orthorhombic strontium zirconium selenide in Pnma; DFT-HSE06; calculated smallest direct gap 0.903 eV
trigonal LiIrS2 in P-3m1; DFT (LDA); volume 15.1 Å³ per atom
Fe6AlSi in P4/mmm; DFT (LDA); net moment 1.65 μB per atom [experiment: Fe3Al0.5Si0.5 (alloy): saturation moment per atom = 1.38 μB (10 K, spontaneous magnetisation, vibrating sample magnetometer)]
CaFe2O4-type NaTi2O4; DFT-PBEsol; density of states within about 0.4 eV of the Fermi level 0.505 states/eV per atom; spin polarisation near the Fermi level 41.07 %; largest spin moment on one atom 0.318 μB
A15 V3Pd, +1% uniaxial strain along [111]; r²SCAN+D3(BJ)+SOC; density of states within about 0.2 eV of the Fermi level 1.486 states/eV per atom; energy relative to the unstrained cell 0.786 meV/atom; uniaxial stress, positive in tension 1.896 GPa
orthorhombic MgPt2 in Pnma; DFT-PBEsol; energy of formation -0.63 eV per atom
triclinic C5H4N2O3Te2 in P-1; r²SCAN+D3(BJ)-ATM (remark: doubtful); hole mass (harmonic mean over directions) 2.393 m_e
Cr3Ni in Pm-3n, +0.5% biaxial strain in the (001) plane; DFT-r2SCAN; density of states within about 0.2 eV of the Fermi level 1.409 states/eV per atom; energy relative to the unstrained cell 0.936 meV/atom; mean in-plane stress, positive in tension 2.690 GPa
orthorhombic Ca3SnF2 in Cmcm; DFT (LDA); calculated band gap 0.96 eV
tetragonal ordered TiIn0.8Al0.2 in P4/mmm; DFT-PBEsol; density of states within about 0.2 eV of the Fermi level 0.882 states/eV per atom
cotunnite HfO2 in Pnma; DFT-PBEsol; hole mass (harmonic mean over directions) 1.000 m_e
tetragonal Ag4Ir5 in I4/mmm, on the lattice of Ag4Cu5; DFT (LDA); density of states within about 0.2 eV of the Fermi level 0.785 states/eV per atom
trigonal V4Mo3Mn2 in P-3m1, at 8 GPa; DFT-PBEsol; volume 12.7 Å³ per atom
orthorhombic ordered Ge0.5Si0.5O2 in Fdd2, +1.5% uniaxial strain along [001]; DFT-PBEsol; hole mass (harmonic mean over directions) 2.241 m_e; energy relative to the unstrained cell 0.688 meV/atom; uniaxial stress, positive in tension 1.006 GPa
rhombohedral tristrontium dibismuthide in R-3; PET-MAD-S 1.6 (machine-learned potential) (remark: without LO-TO splitting); top optical phonon 143 cm⁻¹
rhombohedral ordered Al2Si1.5Ge0.5O7 in R-3m, on the lattice of Sc4Si3GeO14; DFT-PBEsol; median energy of the optical transitions 10.15 eV
orthorhombic Cu4Al3 in Immm; DFT-HSE06 (remark: doubtful: it relaxed to a cell whose proportions differ from the given one's by over 8%); energy of formation -0.18 eV per atom
triclinic C18H10F3NO6S4 in P-1; DFT (LDA) (remark: doubtful); hole mass (harmonic mean over directions) 7.077 m_e
trigonal MnWS2Se2 in P-3m1; rev-vdW-DF2; density of states within about 0.2 eV of the Fermi level 0.362 states/eV per atom; spin polarisation near the Fermi level -42.11 %; largest spin moment on one atom 2.673 μB
monoclinic Bi7SbS12 in Pm; r²SCAN+D3(BJ); calculated smallest direct gap 1.611 eV
monoclinic RbAuH2S2 in Pm; SevenNet-l3i5+D3(BJ) (machine-learned potential) (remark: doubtful: it relaxed to a cell whose proportions differ from the given one's by over 8%); energy of formation -0.38 eV per atom
tetragonal YZn2Ga2 in P4/nmm; SevenNet-0 (machine-learned potential); energy of formation -0.45 eV per atom
monoclinic C16H6S6 in C2/c, at 2 GPa; r²SCAN+D3(BJ); volume 11.3 Å³ per atom [experiment: C16H6S6 (C2/c) at ambient pressure: volume = 12.73 Å³/atom (160 K, diffraction)]
Mg5Ni3O8 in R-3m, spins parallel; DFT-PBEsol; volume 9.1 Å³ per atom